compound; space group; lab value; theory; enthalpy of formation [eV atom⁻¹]
Cd4 Hg3 S3 Se4; No. 119; -; r²SCAN+rVV10; -0.52
Na2 O6 Te1 Zn2; No. 20; -; DFT (r2SCAN); -1.59
Ba10 K2 O19 Si4; No. 83; -; DFT (r2SCAN); -3.00
Cr1 Ni3 O12 Se2; No. 2; -; r²SCAN+rVV10; -1.19
Au1 Mg1 O3 Sc1; No. 160; -; DFT (r2SCAN); -2.60
tetragonal GeS2; No. 122; GeS2 (phase not stated): formation enthalpy -125.4 kJ/mol (298 K); vdW-DF-cx; -0.35
O6 Sn1 Ti2; No. 162; -; DFT (PBEsol); -2.62
N24 Re10 Ta5 Ti1; No. 2; -; DFT (r2SCAN); -0.55
Co9 S4; No. 87; -; DFT (r2SCAN); -0.15
MgZn2O3; Cmc21; -; DFT (r2SCAN); -2.06
infinite-layer CaCuO2; -; -; hybrid DFT (HSE06); -1.84
Fe2 Ru3 Ta2; No. 139; -; DFT (r2SCAN); -0.24
Al3 Cr1 Fe1 Mn1 Si3; No. 12; -; DFT (r2SCAN); -0.26
Cs2La3Y3Ge5Se7; P1; -; DFT (r2SCAN); -1.47
Au4 Co6 Hg2 Nb7 Pt2 Sn7; No. 38; -; DFT (r2SCAN); -0.22
Co2 Si1; No. 140; Co2 Si1 (Pnma): formation enthalpy -27.6 kcal/mol (298 K, listed as formation energy); DFT (r2SCAN); -0.15
O4 Ti1 W1; No. 13; -; r²SCAN+U; -2.55
beta-Si3N4; -; formation enthalpy -828 kJ/mol (powder, 298.15 K, fluorine combustion calorimetry); hybrid DFT (HSE06); -1.19
Er2 O7 Ti2; No. 227; -; r²SCAN+U; -3.71
Br1 Cl1 Cs2 F4 Te1; No. 2; -; DFT (r2SCAN); -2.24
Ac2 Ce2 O7; No. 227; -; r²SCAN+rVV10; -3.73
As1 Cs1 Sn1 Te1; No. 31; -; r²SCAN+rVV10; -0.53
Ag4Hg4V3O12(AsO4); P2; -; DFT (r2SCAN); -1.30
Mg1 Pd1; No. 62; -; DFT-LDA; -0.63